Calculated properties

| Formula | Symmetry | System | observed | Functional | Remark | Result |
|---|---|---|---|---|---|---|
| Fe adatom on a free-standing 1T-HfSe2 monolayer with a nearest-neighbour Se divacancy across the layer, one vacancy in the top and one in the bottom face | - | - | - | r2SCAN+rVV10 | this method missed its lab check; the empty opening is metastable | E_ads at the most favorable site, referenced to the isolated atom, positive for binding 4.19 eV; energy at the penetration transition state, referenced to the free atom -3.01 eV; most favorable site energy measured from bulk iron 0.69 eV; ΔE_TS for passing through the sheet (ref. bulk Fe) 1.87 eV; lowest-energy-site energy with respect to an adatom on the pristine monolayer -0.84 eV; relative energy of the pass-through transition state (zero: adatom on pristine sheet) 0.34 eV |
| bare C54-TiSi2(001) | - | surface Si atom (bonded to Si and 4 Ti, and to Ta of the adsorbate; 0.1 Å below the adsorbate-free surface's top heavy atom; one of 2 alike) beside reacted TaCl5 (split into Cl4Ta (on Si and Ti) and Cl (on Ti)), coverage 0.64 per nm² | - | r2SCAN+rVV10 | the thin slab distorts; the surface is metastable, as it has a lower form; other products may be lower | silicon–silicon bond length 2.42 Å; minimum bond distance r_min(Si–Ti) 2.52 Å; largest bonded Si–Ti distance 2.80 Å; Si–Ta(ads) bond length 2.50 Å |
| ilmenite phase of NaNbO3 | - | SG R-3, σ_ij = 0 | - | r2SCAN+rVV10 | not checked against measurements; the ilmenite-type cell's phonons weren't tested | average bond length at the Na sites 2.371 Å; ECoN(Na) 5.9; average bond length at the Nb sites 1.962 Å; ECoN(Nb) 5.3 |
| Al2LiPt | Fm-3m | - | a = 5.991 Å (diffraction) | PBEsol | - | a 6.038 Å |